Simulation summary

1. FeBr<sub>2</sub> (P-3m1), cell parameters taken from FeCl<sub>2</sub>: GGA-PBE computed bandgap energy 0.00 eV
2. HfSnO4 (Cmmm), +1% uniaxial strain along [100]: rev-vdW-DF2 cell volume per atom 12.7 Å^3/atom
3. CsAu<sub>2</sub>Cl<sub>3</sub> (Cmcm): GGA-PBE computed minimum direct band gap 1.736 eV
4. Ta<sub>2</sub>InSnS<sub>4</sub> (P-6m2), uniaxially strained by -1.5% along [0001]: GGA-PBEsol average transverse strain 0.137 %
5. Mo<sub>3</sub>Cr<sub>3</sub>Si<sub>2</sub> (R32): GGA-PBEsol cell volume per atom 12.8 Å^3/atom
6. HfVS<sub>4</sub> (P-6m2), spin-restricted: DFT-LDA N(E) within ~0.4 eV of E<sub>F</sub> 0.535 states/eV per atom
7. CuIn<sub>2</sub>SnO<sub>6</sub> (P-6m2): GGA-PBEsol N(E) within ~0.2 eV of E<sub>F</sub> 0.210 states/eV per atom, largest atomic spin magnetic moment 0.546 μ_B
8. In3PAs2 (Imm2): TPSS heat of formation -0.20 eV atom⁻¹
9. TiW (Cmmm), ε<sub>biax</sub> = +0.8% in the (010) plane: EAM (force field) (remark: without LO-TO splitting) highest optical phonon frequency at Γ 274 cm⁻¹
10. TaVN<sub>2</sub> (P-6m2): GGA-PBEsol mass density 11.24 g/cc, mean nearest-neighbour distance 2.114 Å, a-axis length 2.840 Å, c 5.495 Å, average distance from the V site to its 6 nearest neighbors 2.088 Å
11. Ba<sub>2</sub>RuMnBi<sub>4</sub> (I-4m2): r2SCAN meta-GGA (remark: doubtful: it includes the strain energy of another functional's geometry) heat of formation -0.17 eV atom⁻¹
12. HfVO<sub>4</sub> (R-3m): AM05 N(E) within ~0.2 eV of E<sub>F</sub> 0.490 states/eV per atom, spin polarization around the Fermi energy 100 %, largest atomic spin magnetic moment 1.057 μ_B
13. monoclinic InSe, ε<sub>biax</sub> = +2.25% in the (010) plane: PBE+D3 (remark: doubtful: it relaxed to a cell whose proportions differ from the given one's by over 8%; without LO-TO splitting) highest optical phonon frequency at Γ 207 cm⁻¹; vs observed: unstrained InSe (gamma (layered), R3m): highest zone-centre phonon = 227 cm⁻¹ (Raman)
14. KBiHf<sub>2</sub>Se<sub>6</sub> (P4/mmm): GGA-PBE cell volume per atom 28.4 Å^3/atom
15. ordered Hg<sub>0.5</sub>Cd<sub>0.5</sub>Se (P3m1), external pressure of 1 GPa: GGA-PBE a-axis length 4.373 Å, c 7.143 Å, mass density 6.610 g/cc, mean nearest-neighbour distance 2.672 Å, smallest first-neighbour distance of cadmium 2.665 Å, distance from cadmium to the furthest atom in its first coordination sphere 2.671 Å
16. CsLiZnF<sub>4</sub> (P4/mmm), external pressure of 4 GPa: r2SCAN meta-GGA a-axis length 3.964 Å, c 6.596 Å, mass density 4.505 g/cc, mean nearest-neighbour distance 2.122 Å, smallest first-neighbour distance of fluorine 1.929 Å, distance from fluorine to the furthest atom in its first coordination sphere 1.982 Å